DFT results

Ru2Al3, (001) film, about 7 Å thick, with Cu for the outermost Al
functional: PBE
density of states within about 0.2 eV of the Fermi level: 1.143 states/eV per atom

YCI, Sc_Y in a sheet, 1 out of 8
functional: RPBE
remark: doubtful
work function: 4.3 eV

LaPt2Si2 (P4/nmm), (110) surface, 8.5 Å film
functional: PET-MAD-S 1.6 (machine-learned potential)
surface energy: 1.3 J/m2

In2AlGa3N6 (P31m, trigonal)
functional: PBEsol0
remark: doubtful: it includes the strain energy of another functional's geometry
energy of mixing from GaAlN2 and GaInN2 in the P3m1 structure: -19.03 meV/atom

rutile magnesium fluoride (001) (P4_2/mnm, tetragonal), film thickness 7.5 Å
functional: r2SCAN+D3(BJ)
ionization energy: 8.2 eV

PtS2 (platinum(IV) sulfide) (P-3m1, trigonal), two-dimensional crystal, 2 ML
functional: HSE06
computed band gap: 1.4 eV
experiment: PtS2 (1T layered, P-3m1): band gap 1.03 eV (few layers, film, 3.8 nm, 77 K, STS)

B2 FeCo (110) (Pm-3m, cubic), film thickness 12.1 Å
functional: PBEsol
net moment: 2.2 μB/atom

CrB-type scandium monosilicide (001), film thickness 12.7 Å
functional: PBEsol
mean distance to the nearest neighbour: 2.567 Å
distance between the film's outermost nuclei: 11.19 Å
shortest distance between two atoms: 2.362 Å